According to PET-OMAD-S (machine-learned potential), rhombohedral CdMgSe$_{2}$ (space group R3m) has a volume of 27.2 Å³ per atom.

Experimentally, SSn (Fm-3m) has a volume of 24.39 Å³/atom (diffraction). According to rSCAN, rock-salt SSn (space group Fm$\bar{3}$m) has a volume of 24.5 Å³ per atom.

According to DFT (LDA), trigonal Al$_{3}$Pt$_{2}$ (space group P$\bar{3}$m1) (+0.5% [0001] uniaxial strain) has a density of states within about 0.2 eV of the Fermi energy of 0.172 states/eV per atom.

According to DFT-PBE, rhombohedral C$_{2}$HfTiW (space group R3m) has a density of states within about 0.2 eV of the Fermi energy of 0.295 states/eV per atom.

At the PBE+SOC level, antifluorite Li2Se (space group Fm-3m) shows a computed E$_{gap}$ of 3.17 eV.

Experimentally, CaF2 (Fm-3m) has a volume of 13.59 Å³/atom (298 K, diffraction). According to DFT-PBEsol, cubic CaF$_{2}$ (space group Fm$\bar{3}$m) has a volume of 13.3 Å³ per atom.

At the DFT-r2SCAN level, cubic MoSiW (space group F$\bar{4}$3m) (remark: without LO-TO splitting) shows a maximum zone-center phonon frequency (no LO-TO splitting) of 263 cm-1.

At the DFT-PBEsol level, YAlNAs (space group P3m1) shows an E$_{f}$ of -1.13 eV/atom.

According to PBEsol+D3(BJ), trigonal Al$_{3}$NP$_{2}$ (space group P3m1) has a Hill shear modulus of 48.86 GPa, a Young's modulus (Voigt–Reuss–Hill average) of 126.8 GPa, a single-crystal elastic constant C11 of 168.5 GPa, a single-crystal elastic constant C12 of 65.35 GPa, a single-crystal elastic constant C13 of 60.80 GPa and a single-crystal elastic constant C33 of 237.3 GPa.

At the vdW-DF level, antifluorite Na$_{2}$S (space group Fm$\bar{3}$m) (+1% (001) biaxial strain) shows a computed direct gap E$_{g}$,dir of 2.510 eV.

According to DFT-PBEsol, rhombohedral AlInN$_{2}$ (space group R3m) has an aggregate shear-wave velocity V$_{S}$ of 3.701 km s⁻¹ and a θ$_{D}$^el of 524.9 K.

According to DFT (LDA), TiNbMoRu (space group F-43m) has a density of states within about 0.2 eV of the Fermi energy of 0.748 states/eV per atom and an average Fermi velocity of 4.052 10⁵ m/s.

According to DFT-PBEsol, trigonal Al$_{2}$MoN$_{2}$V$_{3}$ (space group P3m1) has a volume of 11.7 Å³ per atom.

According to PET-OMat-S (machine-learned potential), B6P (space group R-3m) (+2.4% biaxial strain in the (0001) plane) has a volume of 9.1 Å³ per atom.

According to PET-OMAD-S (machine-learned potential), AlBNAs (space group R3m) has a bulk modulus of 147 GPa.

At the MACE-MPA-0 (machine-learned potential) level, rhombohedral AuPt (space group R$\bar{3}$m) shows a volume of 16.7 Å³ per atom.